Computed values

MACE-MPA-0 (machine-learned potential) predicts that a (110) slab of tetragonal TaPt in #129 (7.1 Å film) has an E_surf of 1.8 J m⁻².

r²SCAN gives NaCaIrH6 in F-43m a cell parameter a of 7.175 Å. In the lab, it shows a = 7.23 Å (powder diffraction).